DFT results

Formula	Space group	System	Functional	Remark	Formation enthalpy [eV/atom]	measured
ordered TiCl₁.₅Br₁.₅	Cm	isolated sheet, 1 layer	optB88-vdW	doubtful: it includes the strain energy of another functional's geometry	-1.75	-
K2ZrO3	Pnma	-	SCAN	doubtful: it includes the strain energy of another functional's geometry	-2.76	-
FeLa₄MnRu₂Si₄	I-42m	-	PBE	-	-0.64	-
Al2TaNbO8	Cm	-	PBE	-	-2.91	-
rhombohedral Bi₂Se₃	R-3m	-	PBEsol+D3(BJ)	-	-0.42	formation enthalpy = -139.6 kJ/mol, or -0.2894 eV/atom (powder, 298 K, EMF of concentration cells)
Ni8TiGeSi6	R3	-	PBEsol	-	-0.50	-
Cd₂HgSTe₂	Imm2	-	LDA	doubtful: it includes the strain energy of another functional's geometry	-0.33	-
AsBrV	P3m1	isolated sheet, 1 layer	MS2	doubtful: it includes the strain energy of another functional's geometry	-0.34	-
ScAlN2	C2/m	-	SevenNet-l3i5 (machine-learned potential)	-	-1.49	-
Al2B3As5	Cm	-	PET-MAD-S 1.6+D3(BJ) (machine-learned potential)	-	-0.13	-
TaV3O8	C2/m	-	PBE	doubtful	-2.49	-
PtS₂	Pa-3	-	r2SCAN	-	-0.18	PtS2 (P-3m1): formation enthalpy = -26 kcal/mol (298 K)
rhombohedral Al₄C₃	-	-	PBE	doubtful: it includes the strain energy of another functional's geometry	-0.12	formation enthalpy = -209 kJ/mol (298 K)
Ga₃PtY	I-4m2	-	PBEsol	-	-0.74	-
O₂SnZn	Cm	-	PBE	-	-1.21	-
GeNiPdSi	Pmn2₁	-	r2SCAN	doubtful: it includes the strain energy of another functional's geometry	-0.37	-
ordered Zr₂.₅Ti₀.₅VC₂N₂	P2/m	-	MACE-MPA-0 (machine-learned potential)	-	-1.17	-
Mo₃ReTe₈	Pmm2	-	rVV10	-	-0.07	-
AlGaInO₆Sc	R3	-	PBEsol	-	-2.53	-
Au₇Cu	Fm-3m	-	r2SCAN	-	0.01	-
As₃Ca₂CsRb₄	I4/mmm	-	AM05	-	-0.64	-
BeCo₂Fe	Fm-3m	-	r2SCAN	doubtful: it includes the strain energy of another functional's geometry	-0.16	-
InGa2Al3As6	Cm	-	PW91	doubtful: it includes the strain energy of another functional's geometry	-0.41	-
Al₅GaP₆	Pmm2	-	PET-OMat-S (machine-learned potential)	-	-0.59	-
AlGa₂In₃O₁₂Zn₃	Cm	-	PBE+D3	doubtful: it includes the strain energy of another functional's geometry	-1.82	-
AsP₃	Cm	-	PBE+D3(BJ)	-	0.04	-
Sr4HfZr3O12	P4/m	-	MACE-MPA-0+D3(BJ) (machine-learned potential)	-	-3.52	-
ordered Al₂Hf₀.₅Zr₀.₅O₅	Amm2	-	r2SCAN	-	-3.46	-
ordered W₀.₅Mo₀.₅S₁.₅Te₀.₅	Pm	-	PET-OMat-S+D3(BJ) (machine-learned potential)	-	-0.76	-
N₃Nb₂Ta	R32	-	PBE	-	-1.14	-
GeSb₂Se₄	R3m	isolated sheet, 1 layer	MACE-MPA-0 (machine-learned potential)	doubtful: it includes the strain energy of another functional's geometry	-0.24	-
C40 TaSi2	P6222	-	PBE	doubtful: it includes the strain energy of another functional's geometry	-0.47	formation enthalpy = -27.9 kcal/mol (298 K)